PBEsol gives HfS<sub>2</sub> (hafnium disulfide) (space group Fd-3m) (ε<sub>biax</sub> = -1% in the (111) plane) a calculated smallest direct gap of 0.477 eV. HSE06@PBE gives SrPbO<sub>3</sub> (strontium plumbate) (space group I4/mcm) a calculated band gap of 0.70 eV. As measured, SrPbO3 (Pnma) has a band gap of 1.76 eV (optical).